Simulation summary

1. Na₂ScO₆Cl in R3̄, #148: evGW0@r2SCAN calculated E<sub>g</sub> (direct) 4.215 eV
2. In2AlPSb2 in Cm, at 1 GPa: r2SCAN0 calculated E<sub>g</sub> (direct) 1.931 eV
3. AgCs<sub>5</sub>Cl<sub>4</sub> in I4/mmm, tetragonal, lattice fixed to that of Cs<sub>5</sub>AgBr<sub>4</sub>: PBEsol calculated E<sub>g</sub> (direct) 1.550 eV
4. In4Al3PAs6 in R3m: HSE06 calculated E<sub>g</sub> (direct) 1.187 eV
5. monoclinic NO<sub>2</sub> in P2<sub>1</sub>/c, monoclinic, under 2 GPa pressure: DD-RSH-CAM calculated E<sub>g</sub> (direct) 6.870 eV
6. ordered Mg<sub>0.4</sub>Zn<sub>0.6</sub>Te in I-4m2, tetragonal: HSE06 calculated E<sub>g</sub> (direct) 2.474 eV
7. Cd<sub>4</sub>Hg<sub>2</sub>S<sub>3</sub>Se<sub>3</sub> in P3m1, trigonal, lattice fixed to that of Hg<sub>2</sub>Zn<sub>4</sub>S<sub>3</sub>Se<sub>3</sub>: sX-LDA calculated E<sub>g</sub> (direct) 0.999 eV
8. AgYSSe in R-3m, rhombohedral: r2SCAN calculated E<sub>g</sub> (direct) 2.060 eV
9. ordered Sc<sub>0.5</sub>In<sub>0.25</sub>Al<sub>0.25</sub>N in R-3m, rhombohedral, -1% uniaxial strain parallel to [0001]: HSE06 calculated E<sub>g</sub> (direct) 3.484 eV
10. NbScO<sub>4</sub> in Cmc2<sub>1</sub>, orthorhombic: DD-r2SCANH calculated E<sub>g</sub> (direct) 5.283 eV; vs experimental value: NbScO4 (monoclinic wolframite-type, P2/c): band gap 4.8 eV (powder, UV-vis diffuse reflectance)
11. HfSSe in P3m1, trigonal, under 2 GPa pressure: evGW0@r2SCAN calculated E<sub>g</sub> (direct) 2.100 eV
12. alpha-Si<sub>3</sub>N<sub>4</sub>, biaxial ε<sub>∥</sub> = +4.5%, (11-20) plane: HSEsol calculated E<sub>g</sub> (direct) 5.835 eV; vs experimental value: unstrained Si3N4 (P31c): optical gap 5.6 eV (powder, diffuse reflectance edge)
13. Al<sub>2</sub>In<sub>4</sub>AsP<sub>5</sub> in P3m1, trigonal: PBEsol calculated E<sub>g</sub> (direct) 0.677 eV
14. P4Se3 in Pnma: HSE06+D3(BJ) calculated E<sub>g</sub> (direct) 2.139 eV
15. Ga<sub>2</sub>Sc<sub>2</sub>Y<sub>3</sub>N<sub>7</sub> in I4/mmm, tetragonal, lattice fixed to that of Y<sub>3</sub>Sc<sub>2</sub>In<sub>2</sub>N<sub>7</sub>: HSE06 calculated E<sub>g</sub> (direct) 1.138 eV
16. PbIn<sub>2</sub>SrCl<sub>6</sub> in R3, rhombohedral: r2SCAN calculated E<sub>g</sub> (direct) 3.648 eV
17. AlRbC<sub>2</sub>O<sub>6</sub> in R-3, rhombohedral: LDA calculated E<sub>g</sub> (direct) 4.829 eV
18. HfBaS<sub>3</sub> in C2/m, monoclinic: WC calculated E<sub>g</sub> (direct) 0.452 eV
19. ordered Mg<sub>0.5</sub>Cd<sub>0.5</sub>O in Pmmn, orthorhombic: DSH calculated E<sub>g</sub> (direct) 3.830 eV
20. ZnCu<sub>2</sub>I<sub>4</sub> in I-42m, tetragonal, +2% uniaxial strain parallel to [100]: PBEsol calculated E<sub>g</sub> (direct) 1.654 eV; vs experimental value: ZnCu2I4 (I-42m): band gap 3.1 eV (film, optical absorption)
21. InAuRb<sub>2</sub>Br<sub>4</sub> in P2/m, monoclinic: HSE06 calculated E<sub>g</sub> (direct) 3.501 eV
22. ZnHgCdSe<sub>3</sub> in Pmm2, orthorhombic, lattice fixed to that of CdHgZnS<sub>3</sub>: PBEsol calculated E<sub>g</sub> (direct) 0.330 eV
23. Ga<sub>3</sub>BP<sub>4</sub> in Pmm2, orthorhombic: HISS+SOC calculated E<sub>g</sub> (direct) 1.883 eV
24. SrGa4O7 in C2/c, -0.8% uniaxial strain along [001]: HSE06 calculated E<sub>g</sub> (direct) 4.319 eV, strain energy E<sub>s</sub> 0.420 meV atom⁻¹, stress along the uniaxial loading direction (positive for tension) -1.193 GPa